Computed values

At the LDA level, HfZrO4 (space group I-4m2, No. 119) (constrained to the ZrTiO4 lattice) shows an average electron effective mass of 0.52 mₑ.
According to HSE06@PBE, Li2ClBr (space group R-3m) (+1.5% shear strain between [1-100] and [0001]) has a calculated bandgap of 6.10 eV.
At the PET-OMAD-S (machine-learned potential) level, α-Si3N4 (space group P31c) shows a mean atomic volume of 10.5 Å³/atom. As measured, it has a volume of 10.49 Å³/atom (diffraction).
According to PBE+rVV10L, diphosphorus pentaselenide (space group Fdd2, No. 43) (under biaxial strain of +2.4% in the (100) plane, other dimensions fixed) has an average electron effective mass of 0.55 mₑ.
According to PBE, PbHgSe2 (space group R-3m) (at 6 GPa) has a density of states N(E) averaged over approximately EF ± 0.2 eV of 0.197 states/eV per atom and a Fermi velocity averaged over the Fermi surface of 5.267 10⁵ m/s.
At the PBEsol level, AlInSb2 (space group P3m1, No. 156) (remark: without LO-TO splitting) shows a maximum zone-center phonon frequency (no LO-TO splitting) of 305 1/cm.
According to HSE06, Au2ClBr (space group P3m1, No. 156) has a calculated direct band gap of 1.112 eV.
According to SevenNet-l3i5 (machine-learned potential), epsilon-FeSi (space group P213) (-0.8% biaxial strain in the (001) plane) has a lowest Γ-point phonon frequency excluding acoustic modes (imaginary reported as negative) of 140.1 1/cm.
According to MACE-MPA-0 (machine-learned potential), Fe4CdZnO8 (space group F-43m, No. 216) (remark: not the ground state) has a polycrystalline longitudinal sound velocity of 6.715 km s⁻¹, an aggregate shear-wave velocity VS of 3.431 km s⁻¹ and a ΘD (elastic) of 501.5 K.
At the PBE level, a 2D sheet of Pb4S2SeTe (remark: doubtful) shows an E_vac − E_CBM of 3.04 eV.
At the PBE level, KGeAsF2 (space group P-6m2, No. 187) (pressure: 1.5 GPa) shows an a-axis lattice constant of 4.204 angstrom, a lattice parameter c of 6.733 angstrom, a crystallographic density Dx of 3.619 g/cm³, an average nearest-neighbor distance of 2.237 angstrom and a mean first-shell distance ⟨R⟩ for the F site of 1.989 angstrom.
According to HSE06, titanium(IV) oxide (space group Pnma, No. 62) has a calculated direct band gap of 4.964 eV. Experiment gives TiO2 (anatase, I41/amd) a smallest direct gap of 3.5 eV.